Computed values

Cu₄NF (P4̄3m, cubic) | PBE0 | calculated E_gap 1.86 eV
TaAlN₂ (P3̄m1, trigonal) | DFT-LDA | calculated E_gap 0.00 eV
WMoSe₃Te, ultrathin sheet | HSE06@PBE | calculated E_gap 1.73 eV
Cd₃N (P6₃22, hexagonal) | AM05 | calculated E_gap 0.00 eV
SiGe (Pm) | HSE06@PBE | calculated E_gap 0.85 eV [measured: Si0.5Ge0.5 (alloy, amorphous): optical gap 1.45 eV (film, hydrogenated a-Si,Ge:H, about 50 at.% Ge, glow discharge, Tauc plot)]
Sc₂InN₃ (Immm, orthorhombic), at 4 GPa | DFT (PBE) | calculated E_gap 1.15 eV
LaSi₂NbO₈ (I4̄m2, tetragonal), +1.5% biaxial strain in the (001) plane | PBE0@PBE | calculated E_gap 4.99 eV
HfZr₃Ti₂N₆ (P3̄m1, trigonal), +2% uniaxial strain along [11-20] | DFT (PBE) | calculated E_gap 0.00 eV
Li₂TaNbO₆ (C2, monoclinic) | HSE06@PBE | calculated E_gap 5.78 eV
Ba2BiTaO6 (C2/m), +0.5% biaxial strain in the (001) plane | PBE0@PBE | calculated E_gap 4.34 eV [measured: Ba2BiTaO6 (R-3): band gap 3.2 eV (film, 40 nm, optical absorption)]
ScCuS2 (P3m1) | GW (G0W0 from PBE) | calculated E_gap 1.75 eV [measured: band gap 2.05 eV (powder, diffuse reflection spectroscopy)]
InB2P3 (R3) | HSE06@PBE | calculated E_gap 1.17 eV
Ge₃N₄ (P31c, trigonal) | HSE06@PBE | calculated E_gap 3.36 eV
ordered Cd₀.₃₇₅Zn₀.₆₂₅ (Pmm2, orthorhombic) | LDA (VWN) | calculated E_gap 0.00 eV
GaBAsP (R3m, rhombohedral) | HSE06@PBE | calculated E_gap 1.37 eV
PbTiO₃ (Amm2, orthorhombic) | PBE0 | calculated E_gap 4.12 eV
K₂TaSbO₆ (Fm3̄m, cubic) | hybrid DFT (HSE06) | calculated E_gap 4.40 eV
Y₂ScInN₄ (P2/m, monoclinic) | HSE03 | calculated E_gap 1.63 eV
Hg₂BiBr (R3̄m, rhombohedral), at 2 GPa | DFT (PBEsol) | calculated E_gap 0.00 eV
TaNbP2 (Cm), -0.8% biaxial strain in the (010) plane | DFT-LDA | calculated E_gap 0.00 eV
ZrSnHf2Si4O16 (Immm), -3.6% biaxial strain in the (001) plane, other dimensions held | DFT (PBEsol) | calculated E_gap 2.14 eV
ZrPCl (P3m1, trigonal), +0.8% biaxial strain in the (0001) plane | HSE06@PBE | calculated E_gap 2.57 eV
Ta₂Nb₂C₃Si (R3m, rhombohedral), +1.5% uniaxial strain along [0001] | DFT (r2SCAN) | calculated E_gap 0.00 eV
Si₂GeN₄ (P2₁/m, monoclinic), +2% uniaxial strain along [010], other dimensions held | PBE+D3(BJ) | calculated E_gap 3.43 eV